At the DFT-HSE06 level, InHfPd$_{2}$ in Fm-3m shows a mean atomic volume of 18 Å3/atom.
According to DFT-r2SCAN, L12 Pd$_{3}$Fe has a mean atomic volume of 14 Å3/atom.
At the r²SCANh level, half-Heusler SnPtHf shows a mean atomic volume of 21 Å3/atom. Experiment gives SnPtHf (F-43m) a volume of 20.94 Å³/atom (diffraction).
At the PBEsol, at 300 K with vibrations, on the crystal relaxed again in that level, body-centered cubic vanadium shows a mean atomic volume of 13 Å3/atom. In experiments on it, the volume is 13.78 Å³/atom (diffraction).
According to PBE0, rock salt calcium selenide has a mean atomic volume of 26 Å3/atom.
At the vdW-DF2 level, Bi$_{2}$I$_{4}$O$_{13}$ in P2$_{1}$2$_{1}$2$_{1}$ shows a mean atomic volume of 17 Å3/atom. In the lab, it shows a volume of 15.62 Å³/atom (163 K, diffraction).
According to vdW-DF-cx, In$_{4}$Ba$_{5}$Te$_{4}$S$_{7}$ in Imm2 has a mean atomic volume of 31 Å3/atom. When In4Ba5Te4S7 (Imm2) is measured, the volume is 31.43 Å³/atom (293 K, diffraction).
At the r²SCANh level, silver (Ag) shows a mean atomic volume of 17 Å3/atom. Measurements on Ag (Fm-3m) find a volume of 17.06 Å³/atom (diffraction).